Calculated properties

| crystal | symmetry | case | method | remark | result | lab value |
|---|---|---|---|---|---|---|
| PdCoO2 delafossite | - | point defect Fe_Co, site fraction 1/7 | LDA | - | density of states within about 0.4 eV of the Fermi level 0.507 states/eV per atom; spin polarisation near the Fermi level -19.22 %; net spin moment of the cell 0.679 μB; largest spin moment on one atom 0.965 μB | - |
| AgO4I | I41/a | - | PBEsol | - | volume 13.7 Å³/atom | volume = 14.51 Å³/atom (diffraction) |
| TaWSi4 | Cmmm | (010) surface, 15.9 Å film | PBE | - | density of states within about 0.2 eV of the Fermi level 0.334 states/eV per atom | - |
| rock-salt barium sulfide | - | - | PET-OMat-S (machine-learned potential) | - | volume 33.7 Å³/atom | volume = 32.58 Å³/atom (diffraction) |
| V2AlGaO6 | R3 | - | SevenNet-0 (machine-learned potential) | - | volume 10.0 Å³/atom | - |
| tetragonal zirconia | - | (100) slab, film thickness 5.4 Å | PBEsol | - | electron affinity 2.17 eV | ZrO2 (phase not stated): electron affinity = 2.07 eV |
| Co2GeSi | P21 | - | WC | - | volume 11.4 Å³/atom | - |
| RbTlTe | Pnma | (010) surface, 10.2 Å film | BLYP+D3(BJ) | - | calculated band gap 1.30 eV | - |
| monoclinic hafnium oxide | P21/c | (010) slab, film thickness 10.4 Å | LDA | doubtful: it includes the strain energy of another functional's geometry | surface energy 2.88 J/m2 | - |
| Ti2SnCN2 | P3m1 | neutral N vacancy (next to 6 Ti), 24-atom cell | PBEsol | - | density of states within about 0.4 eV of the Fermi level 0.347 states/eV per atom | - |
| SrCdAl2Sb | P3m1 | - | PET-OMAD-S (machine-learned potential) | - | volume 27.0 Å³/atom | - |
| Pd4Se4TeS3 | P1 | - | PBEsol | - | mean distance from Te to its 3 nearest neighbours 2.562 Å | - |
| Al5PAs4 | R3m | In substituting for Al (site 1 of 5), 1 in 15 | PET-OMat-S (machine-learned potential) | - | substitution energy 0.64 eV | - |
| Hf2CO | R-3m | - | r2SCAN | - | lattice constant a 3.246 Å; lattice constant c 16.05 Å | - |
| IrNiGe2 | Pmn21 | (100) surface, 5.4 Å film | PBE | - | surface energy 1.51 J/m2 | - |
| 2H-molybdenum disulfide | P63/mmc | neutral point defect S_i, 24-atom supercell | non-SCC DFTB+LJ (tight binding) | - | calculated widest gap near the Fermi level 1.041 eV; calculated gap between filled and empty levels 1.041 eV | - |